Ta5N6 in C2/m by r2SCAN -> total magnetic moment per atom 0.0 Bohr magnetons per atom
zinc beryllium selenide ZnBe₃Se₄ in I-42m, no. 121 by r2SCAN -> r2SCAN electronic dielectric constant 5.79
CaSO₃ in P6₃, no. 173 by r2SCAN -> compression modulus 64 GPa
calcium telluride CaTe in P6₃/mmc, no. 194 by r2SCAN -> cell volume per atom 40 Å³/atom; vs experiment: CaTe (Fm-3m): volume = 31.93 Å³/atom (diffraction)
lithium protactinium chloride Li₂PaCl₆ in P-31c, no. 163 by r2SCAN+rVV10 -> ρ_calc 3.57 g/cm³, energy above the lowest-energy combination of other phases 18 meV/atom, cohesive energy (E_coh) 4.20 eV/atom
ZnRhTe in P-3m1 by r2SCAN+D4 -> cell volume per atom 19 Å³/atom
titanium vanadium oxide TiVO₄ in P2/m, no. 10 by r2SCAN+U (remark: the magnetic order is undecided) -> total magnetic moment per atom 0.2 Bohr magnetons per atom
bismuth gold oxide BiAuO₂ in P2₁/m, no. 11 by r2SCAN -> G-modulus 21 GPa, modulus of elasticity 57 GPa